Ba3Sc2O5S (P4/mmm)
functional: r²SCAN
self-trapped hole (STH) binding energy: 0.20 eV
self-trapped hole level depth: 0.77 eV

radium barium oxide (RaBaO2) (P-3m1)
functional: LDA
theoretical band gap: 1.5 eV

(100) La3N3OTh surface (Pm-3m)
functional: r²SCAN
surface formation energy: 0.9 J/m2

Li2TiMoO6 (Pnn2)
functional: r2SCAN+rVV10
ΔEf: -2.6 eV atom⁻¹

KSrYF6 (Imm2)
functional: r²SCAN
ΔEf: -4.1 eV atom⁻¹

platinum palladium silicide (Pt2PdSi) (I4/mcm), (110) surface plane
functional: r²SCAN
surface formation energy: 1.7 J/m2

barium platinum arsenide (BaPt2As2) (P4/mmm), (001) surface plane
functional: r²SCAN
work function Φ: 1.6 eV

lanthanum copper gallium sulfide (La3CuGaS7) (P63), (10-11) surface plane
functional: r²SCAN
surface formation energy: 0.6 J/m2

cubic (3C) SiC with gallium doping of 10^18.05 cm⁻³, grown at 2100 °C and anion share 1
functional: VASP (PBEsol)
base-10 logarithm of the hole concentration per cm³: 17.87
decimal logarithm of the compensation charge density in cm⁻³: 15.6
dopant chemical potential relative to saturation: -0.721 eV

ferric arsenate (P-1)
functional: a learned potential, on a structure that the potential relaxed and DFT didn't
MLIP-relaxed volume (no DFT relaxation): 13.26 Å^3/atom
MLFF formation energy E_form of the MLFF-optimised structure without DFT re-optimisation: -1.578 eV atom⁻¹
energy relative to competing phases from a machine-learning potential, on a geometry optimized with the potential but not with DFT: 5 meV atom⁻¹
experiment: FeAsO4 (P21/c): volume 12.36 Å³/atom (diffraction), formation enthalpy -899 kJ/mol, or -1.553 eV/atom (298.15 K, calorimetry)

niobium dioxide bromide (P4mm)
functional: r2SCAN+D4
atomic volume: 21 Å^3/atom

Pt2Ga2Sn intermetallic (P63/mmc)
functional: r²SCAN
density ρ: 11.62 g/cm³
formation energy with respect to competing phases: -13 meV atom⁻¹
E_coh: 4.69 eV atom⁻¹
density of states at the Fermi level: 0.28 per eV per atom

BrClNb2O4 (P-1)
functional: r2SCAN+rVV10
density ρ: 4.54 g/cm³
formation energy with respect to competing phases: 7 meV atom⁻¹
E_coh: 5.91 eV atom⁻¹

(013) Ge2InLa2Rh2Sn surface (Immm)
functional: RPBE
adsorption energy of atomic hydrogen at the GGA-RPBE level: -0.33 eV
ΔE_CH3* (RPBE): 0.48 eV
ΔE(*H) − ΔE(*CH3) (GGA-RPBE): -0.82 eV

copper cadmium iodide (Cu2CdI4) (I-42m)
functional: r²SCAN
ε_elec from r2SCAN: 5.15

NbS2 (P-6m2)
functional: optB86b-vdW
density ρ: 4.18 g/cm³
density of states at the Fermi level: 0.908 per eV per atom
experiment: NbS2 (phase not stated): density 4.4 g/cm³

tantalum ruthenium carbide (TaRu3C) (Pm-3m), (100) surface plane
functional: r²SCAN
surface formation energy: 2.0 J/m2

La2Ti2O7 (Cmc21)
functional: r²SCAN
magnetization M: 0.0 μ_B/atom

SrBiO2I (Cmcm)
functional: r²SCAN
self-trapped hole (STH) binding energy: 0.19 eV
self-trapped hole level depth: 0.60 eV

layered monoclinic germanium diselenide
functional: optB86b-vdW
density ρ: 4.40 g/cm³
formation energy with respect to competing phases: -8 meV atom⁻¹
experiment: density 4.39 g/cm³ (layered, α-GeS2 type)

Ge: the Ge(001) surface with 1 Cl, 1 Ge, 1 S and 2 H added, structure 7456bf
functional: r²SCAN
E_rel (start = 0): -0.26 eV

(001) O4PPbTl surface (Pnma), against: CdTe
functional: band alignment (HSE06, as a correction to r2SCAN+rVV10)
electron injection barrier from CdTe at the most stable face (HSE06): 2.55 eV
HSE06 valence band offset (hole barrier) from CdTe at the most stable surface: 0.5 eV
HSE06 min(CBO, VBO) vs. CdTe: 0.50 eV

Hf2Au intermetallic (I4/mmm)
functional: r²SCAN
atomic volume: 20 Å^3/atom
experiment: volume 20.19 Å³/atom (diffraction)

fourfold vacancy beside Sn in polar HfO2 at Δμ(O) = −2 eV
functional: VASP (HSE06 single points, Freysoldt)
adiabatic detrapping energy of the first captured electron: 2.94 eV
vertical excitation energy of the first trapped electron to the conduction band edge: 4.56 eV
correlation energy (U): -0.443 eV